Computed values

Crystal	Space group	System	Method	Remark	Result	measured
MgAu2PbSn2	R3m	-	DFT-LDA	-	density of states within about 0.4 eV of the Fermi level 0.392 states/eV per atom	-
WMoSe2Te2	P3m1, No. 156	substitutional Sb on the W site, 1 in 4	PBE+D3(BJ)	-	computed gap between filled and empty levels 0.000 eV; computed widest gap near the Fermi level 0.204 eV	-
Mg2GeSnN4	Pc, No. 7	-	DFT (PBEsol)	-	hole mass (harmonic mean over directions) 0.519 m_e	-
ZnPb	Pm-3m, No. 221	-	r2SCAN meta-GGA	doubtful	density of states within about 0.4 eV of the Fermi level 0.433 states/eV per atom	-
BiSbOS2	-	sheet	HSE06+D3(BJ)	doubtful: it includes the strain energy of another functional's geometry	energy of mixing from Sb2OS2 and Bi2OS2 as such sheets 4.687 meV/atom	-
Ni2Ge (11-20) surface	P6_3/mmc, No. 194	6.0 Å film	PET-OMAD-S (machine-learned potential)	-	surface energy 1.5 J/m2	-
InGa2Al3N6	Cm, No. 8	-	DFT (PBEsol)	-	mean distance from N to its 4 nearest neighbours 1.959 Å	-
epsilon-Au3In (1 0 0) surface	-	9.4 Å film	DFT-LDA	-	surface energy 1.0 J/m2	-
AlB3P2Sb2	Cmm2, No. 35	-	r2SCAN meta-GGA	-	lattice constant a 7.164 Å; lattice constant b 7.325 Å; lattice constant c 5.198 Å	-
Ba2SrZr3O9	P-3m1, No. 164	-	DFT (PBE)	-	formation energy -3.3 eV/atom	-
Ni3Fe	-	film, in (111) orientation,, about 8 Å thick, with Pt for the outermost Ni	DFT (PBEsol)	doubtful	spin polarisation near the Fermi level -49.09 %	-
GaAlSb2 (11-20) surface	R3m, No. 160	8.8 Å film	HSE06@PBE	-	computed band gap 1.2 eV	-
ZrTiSi2	Pmn21	Ge substituting for Si (next to 2 Si, 4 Ti and 3 Zr), 25% Ge	DFT (PBE)	-	density of states within about 0.4 eV of the Fermi level 0.369 states/eV per atom	-
Pb4SnTe2S3	C2/m	-	PBE0	doubtful: it includes the strain energy of another functional's geometry	energy of mixing from Pb4SnTe5 and Pb4SnS5 in the C2/m structure 36.32 meV/atom	-
marcasite-type RuSb2 (1 0 0) surface	Pnnm, No. 58	6.0 Å film	revTPSS	doubtful: it includes the strain energy of another functional's geometry	surface energy 1.9 J/m2	-
K2NaCl3	P-3m1, No. 164	neutral K vacancy, 24-atom cell, from the pure elements	PET-OMat-S (machine-learned potential)	-	formation energy 4.4 eV	-
In2SeS	R3m, No. 160	ultrathin sheet, 4 layers	HSE06@PBE	-	computed smallest direct gap 1.346 eV	-
CdHgSe2 (11-20) surface	P3m1, No. 156	4.3 Å film	DFT (PBEsol)	-	electron affinity 3.9 eV	-
CoNiSi4 (11-20) surface	R-3m, No. 166	5.6 Å film	DFT (PBE)	-	density of states within about 0.2 eV of the Fermi level 0.568 states/eV per atom	-
ZrSiSe (1 0 0) surface	P4/nmm, No. 129	5.4 Å film	DFT (PBEsol)	-	work function 4.5 eV	-
MgSc2V2Cd (1 0 0) surface	Cmmm, No. 65	3.8 Å film	DFT (PBEsol)	-	mean distance to the nearest neighbour 2.484 Å; distance between the film's outermost nuclei 2.524 Å; shortest distance between two atoms 1.862 Å	-
AgAl (11-20) surface	R-3m, No. 166	7.3 Å film	DFT (PBEsol)	-	work function 4.4 eV	-
InGaAlP3	Imm2, No. 44	-	PET-MAD-S 1.6 (machine-learned potential)	without LO-TO splitting	highest zone-center phonon frequency 428 cm-1	-
zinc-blende MgO (1 1 0) surface	-	8.2 Å film	DFT (PBE)	-	computed band gap 2.7 eV	bulk MgO (Fm-3m): band gap 7.77 eV (reflectance)
omega-Ti (10-10) surface	-	5.1 Å film	PET-OMat-S (machine-learned potential)	-	surface energy 1.9 J/m2	Ti (phase not stated): mean surface energy 1.7 J/m² (high temperature, printed temperature unit doubtful)
CaPbS2 (11-20) surface	R-3m, No. 166	8.1 Å film	DFT (PBE)	-	computed smallest direct gap 1.904 eV	-
Li2SiO3	Cmc2_1, No. 36	neutral Li-on-Si antisite, 48-atom cell, from the pure elements	PBEsol+D3	doubtful: it includes the strain energy of another functional's geometry	formation energy 9.6 eV	-
SiS2 (0 0 1) surface	Pa-3, No. 205	5.7 Å film	DFT (PBEsol)	doubtful: the cells may differ in a second way, such as a distortion that only some of them made, so their differences needn't come from the stated change	electron affinity 5.2 eV	-
6H-CdI2	P-3m1	sheet, 3 layers	r2SCAN+rVV10	-	electron affinity 4.0 eV	-
zinc-blende GaP (1 1 0) surface	-	3.8 Å film	DFT (PBEsol)	-	electron affinity 3.8 eV	electron affinity 3.74 eV ((110) face, photoemission ionisation energy less the band gap)
NaCl-type HfC (0 0 1) surface	-	6.9 Å film	DFT (PBE)	-	work function 4.0 eV	HfC (Fm-3m): work function 3.47 eV (298 K)
Ag2NbAsO6	R32, No. 155	-	r2SCAN meta-GGA	-	formation energy -1.1 eV/atom	-